First-principles data

At the SevenNet-l3i5 (machine-learned potential) level, Ba2As2O5 [P21/c] shows a heat of formation of -2.06 eV/atom. According to r2SCAN, monoclinic tin oxide SnO2 [C2/c, monoclinic] (remark: doubtful: it includes the strain energy of another functional's geometry) has a heat of formation of -1.56 eV/atom. As measured, SnO2 (cassiterite, P42/mnm) has a formation enthalpy of -2.01 eV/atom (298 K). At the PBE+U level, tetragonal chromium tantalum oxide CrTaO4 [I41md, tetragonal] shows a heat of formation of -2.95 eV/atom. At the PBE level, beta-Si3N4 (relaxed from P63/m) (remark: doubtful) shows a heat of formation of -1.10 eV/atom. In experiments on Si3N4 (P63/m), the formation enthalpy is -828 kJ/mol (powder, 298.15 K, fluorine combustion calorimetry). According to PBE+D3(BJ), AlB3Sb2P2 [Pmm2] has a heat of formation of 0.70 eV/atom. According to MACE-MPA-0 (machine-learned potential), orthorhombic Au2Ta2P3Cl3 [Amm2, orthorhombic] has a heat of formation of -0.41 eV/atom. According to r2SCAN+D3(BJ), orthorhombic perovskite NaSbO3 (initial structure: Pnma) (remark: doubtful: it includes the strain energy of another functional's geometry) has a heat of formation of -1.83 eV/atom. According to PBEsol, orthorhombic SnSi3O8 [Pmm2, orthorhombic] (remark: doubtful: it includes the strain energy of another functional's geometry) has a heat of formation of -2.43 eV/atom.